Simulation summary

Crystal; Space group; System; Method; Volume [Å³/atom]; expt.
Mn2Ga3; P-3m1; -; PET-OMat-S (machine-learned potential); 15.5; -
YUBi2; P4/mmm; -; HSEsol; 31.0; -
Ba6Bi3N2; I4/mmm; +2% uniaxial strain along [110]; DFT (PBEsol); 36.3; -
Rb2ZnPo2; Ibam; -; PET-MAD-S 1.6 (machine-learned potential); 41.0; -
Nb2Se3; P2_1/m; -; r2SCAN meta-GGA; 20.6; volume 20.02 Å³/atom (diffraction)
UCuGa; P63/mmc; -; TM; 16.8; -
γ′-TiCo3; -; +0.75% uniaxial strain along [111]; PET-OMat-S (machine-learned potential); 11.5; unstrained TiCo3 (Pm-3m): volume 11.80 Å³/atom (diffraction)
TaTcIrAl; P4_2/mmc; -; r2SCAN meta-GGA; 14.9; -
Mg2NiCd; Fm-3m; -; HSE06 hybrid DFT; 17.1; -
TaCoSi; F-43m; -; SevenNet-l3i5 (machine-learned potential); 15.1; -
Fe5Pt4Ni; P4/mmm; +1.5% uniaxial strain along [001]; PET-OMat-S (machine-learned potential); 13.0; -
C2H8AtN; C2/m; -; rVV10; 11.6; -
B2 CoGa; Pm-3m; at 20 GPa; DFT (PBEsol); 10.5; CoGa (Pm-3m) at ambient pressure: volume 11.98 Å³/atom (diffraction)
Ni3In; P6_3/mmc; -; AM05; 12.5; -
HfPd2In; P4/mmm; -1.5% uniaxial strain along [100]; MS-PBEl; 17.9; -
Ba2HfOS3; Immm; +0.5% biaxial strain in the (001) plane; r2SCAN meta-GGA; 24.3; -